Computed values

We ran SevenNet-l3i5 (machine-learned potential) on cubic aluminium phosphide and found that its GH is 41.52 GPa, its Young's modulus (Voigt–Reuss–Hill average) is 107.3 GPa, its C11 is 120.3 GPa, its C12 is 68.91 GPa, its C44 is 57.25 GPa and its Poisson's ratio from the Hill-averaged bulk and shear moduli is 0.292. We ran PBE on the point defect Si(Al) in wurtzite aluminum arsenide (Si doping level: 12.5%) and found that its a is 4.062 Å, its lattice constant c is 6.590 Å, its average distance from the dopant site to its 4 nearest neighbors is 2.475 Å and its relative change in volume per atom is -0.229 %. When the neutral point defect S(Se) (site 1 of 3) in Ga2In2SSe3 (space group P3m1, No. 156) (biaxially strained by -0.5% in the (0001) plane, supercell of 32 atoms, pure-element chemical potentials) is calculated with revPBE+D3(BJ) (remark: doubtful: it includes the strain energy of another functional's geometry), the E_form is -0.42 eV. When ordered AlP0.5As0.5 (space group Pm, No. 6) is calculated with PBE0, the theoretical band gap is 2.66 eV. When RhPb2 (space group I4/mcm) is calculated with PBEsol, the V/N is 21.6 Å³ per atom. Experimentally, it has a volume of 21.64 Å³/atom (diffraction). We ran MACE-MPA-0 (machine-learned potential) on a (010)-oriented WSiGe surface (space group Pmmn, No. 59) (slab thickness = 16.1 Å) and found that its surface energy is 1.65 J/m². We ran RPBE on a (010)-oriented In5AlAs6 surface (space group Cm, No. 8) (slab thickness = 6.4 Å) and found that its ionization potential is 4.83 eV. When In2Li2RbCs3Cl12 (space group R3m, No. 160) is calculated with vdW-DF, the V/N is 30.3 Å³ per atom. When silicon carbide (space group Cm, No. 8) is calculated with LDA (remark: doubtful), the mean density of states in a window of roughly ±0.4 eV centred on EF is 0.125 states/eV per atom. We ran PET-OMat-S (machine-learned potential) on Pt2TiZrSi2 (space group Pmn2_1, No. 31) and found that its GH is 90.01 GPa, its Young's modulus (Voigt–Reuss–Hill average) is 232.2 GPa, its Poisson's ratio from the Hill-averaged bulk and shear moduli is 0.290, its isotropic aggregate VP is 5.441 km/s, its speed of sound (shear waves, polycrystal) is 2.961 km/s and its Debye temperature from elastic constants is 392.1 K. We ran HSE06@PBE on wurtzite gallium(III) nitride (space group P6_3mc, No. 186) and found that its theoretical band gap is 3.21 eV. In experiments on it, the band gap is 3.42 eV (wurtzite, 300 K). When a 2D sheet of ordered HfTe1.5S1.5 (space group Pm, No. 6) (1 layer thick) is calculated with PBE+D3(BJ), the mean density of states in a window of roughly ±0.2 eV centred on EF is 0.194 states/eV per atom. We ran PBE on anti-rutile dititanium nitride and found that its V/N is 12.4 Å³ per atom. When it is measured, the volume is 12.37 Å³/atom (diffraction). We ran PBEsol on Sc3InGa2N6 (space group Cm) (remark: doubtful) and found that its average ε∞ is 9.497 and its long-wavelength index of refraction (isotropic average) is 3.082. When the neutral point defect Sc(In) in InScO3 (space group R32, No. 155) (40-site supercell) is calculated with PBEsol, the theoretical maximum bandgap in the neighbourhood of the Fermi energy is 3.016 eV and the theoretical E_gap (HOMO-LUMO) is 3.016 eV. When a (11-20)-oriented Sn2CGe surface (space group R3m, No. 160) (slab thickness = 4.0 Å) is calculated with PBEsol, the ionization potential is 4.46 eV. When a (100)-oriented NiCo2Si6 surface (space group I4/mmm, No. 139) (slab thickness = 3.8 Å) is calculated with PBE, the mean density of states in a window of roughly ±0.2 eV centred on EF is 0.516 states/eV per atom. We ran PBEsol on IrRuO4 (space group Cmmm, No. 65) (subjected to -1.5% equibiaxial strain parallel to (100), a {110} plane of the underlying tetragonal lattice) and found that its a is 6.232 Å, its b lattice parameter is 6.370 Å and its lattice constant c is 3.087 Å. We ran LDA on the point defect Se(C) in TaTiCN (space group R3m, No. 160) (sublattice concentration 1/7) (remark: doubtful: it includes the strain energy of another functional's geometry) and found that its energy of substitution is 3.18 eV. When In3La (space group Pm-3m, No. 221) is calculated with PET-OMAD-S (machine-learned potential), the V/N is 26.0 Å³ per atom. When the neutral point defect V(Be) in Be2RbBO3F2 (space group R32, No. 155) (36-site supercell) is calculated with PW91, the theoretical maximum bandgap in the neighbourhood of the Fermi energy is 5.551 eV and the theoretical E_gap (HOMO-LUMO) is 0.060 eV. Measurements on undoped Be2RbBO3F2 (R32) find an optical gap of 8.18 eV (UV absorption edge). When ZrScAg3Hg3 (space group Pm) is calculated with r2SCAN, the average bond length from Hg to its 12 closest atoms is 3.066 Å and the average bond length from Ag to its 12 closest atoms is 3.049 Å. We ran LDA on rock salt zirconium mononitride and found that its mean density of states in a window of roughly ±0.2 eV centred on EF is 0.322 states/eV per atom and its ⟨vF⟩ is 10.52 10⁵ m/s. When the point defect Zr(Sc) in Al2InSc2N5 (space group R-3m, No. 166) (Zr doping level: 25%) is calculated with PBEsol, the a is 3.084 Å, the lattice constant c is 37.89 Å, the average distance from the dopant site to its 6 nearest neighbors is 2.269 Å and the relative change in volume per atom is 0.847 %.